At the HSE06 level, rock-salt zirconium mononitride [Fm-3m] (-2.4% biaxial strain in the (111) plane) shows a volume per atom of 11.5 Å^3/atom. As measured, unstrained ZrN (Fm-3m) has a volume of 11.99 Å³/atom (diffraction).